Simulation summary

crystal; symmetry; system; theory; remark; result; lab value
CdCaF4; Cmmm, No. 65; -; DFT-PBEsol; -; low-frequency dielectric constant 7.1; -
HfLu; P-6m2; on the lattice of HfZr; DFT-PBEsol; -; "near-Fermi-level density of states (DOS, window half-width ≈ 0.2 eV) 1.251 states/eV per atom; average electron speed at the Fermi level 2.791 10⁵ m/s"; -
beta-ZrNCl; -; biaxially strained by -4.5% in the (0001) plane, cell otherwise fixed; r2SCAN+D3(BJ); -; "mean distance to the closest neighbouring atom 2.270 Å; minimum distance from N to its nearest neighbors 2.053 Å; maximum distance from N to its first-shell neighbors 2.246 Å"; -
NbWMo; P3m1, No. 156; biaxially strained by -3% in the (0001) plane, cell otherwise fixed; DFT-PBE; doubtful: the average over energy may be far from the value at the Fermi level itself, and can even change the other way; near-Fermi-level density of states (DOS, window half-width ≈ 0.2 eV) 0.470 states/eV per atom; -
CdI2; P42/nmc, No. 137; -; DFT (LDA); -; B0 16 GPa; CdI2 (phase not stated): bulk modulus = 17.4 GPa
MoRuSe2Te2; P2/m, No. 10; under 4 GPa pressure; DFT-PBE; -; "unit cell dimension a 5.496 Å; unit-cell edge length b 3.579 Å; lattice constant c 6.408 Å; density 8.048 g cm⁻³; mean distance to the closest neighbouring atom 2.542 Å; minimum distance from Te to its nearest neighbors 2.591 Å"; -
α-quartz GeO2; -; -; DFT-PBE; -; average volume per atom 14.4 Å³/atom; volume = 13.53 Å³/atom (diffraction)
Ga2SbCl; P-6m2, No. 187; -; DFT (LDA); -; average volume per atom 26.1 Å³/atom; -